DFT results

formula, space group, system, lab value, theory, remark, highest zone-center phonon frequency [cm-1]
tetragonal Au1 Na1 Te1, "P4/nmm, tetragonal", -, -, r2SCAN meta-GGA, without LO-TO splitting, 150
monoclinic As1 Ga7 P6, "Cm, monoclinic", -, -, GFN1-xTB (tight binding), without LO-TO splitting, 336
trigonal Cd3 S1 Se1 Te1, "P3m1, trigonal", "(0001) biaxial strain, ε_∥ = +3%, ε_⊥ = 0", -, PET-OMat-S (machine-learned potential), without LO-TO splitting, 239
monoclinic Cd3 Ga2 O8 Si1, "Cm, monoclinic", -, -, SevenNet-0 (machine-learned potential), without LO-TO splitting, 738
orthorhombic ordered Pb₃SnSe₁.₅Te₂.₅, "Amm2, orthorhombic", -, -, PET-OMat-S (machine-learned potential), without LO-TO splitting, 125
trigonal Al1 As1 In2 Sb2, "P3m1, trigonal", -, -, DFT (PBEsol), without LO-TO splitting, 342
argutite (germanium dioxide), -, (001) plane strained biaxially by -1%, "unstrained GeO2 (rutile-type, P42/mnm): highest zone-centre phonon 873 cm⁻¹ (300 K, micro-Raman spectroscopy)", DFT (PBEsol), without LO-TO splitting, 836
trigonal ordered Cd₀.₅Hg₀.₅S₀.₅Te₀.₅, "P3m1, trigonal", (0001) plane strained biaxially by -0.5%, -, DFT (PBEsol), without LO-TO splitting, 258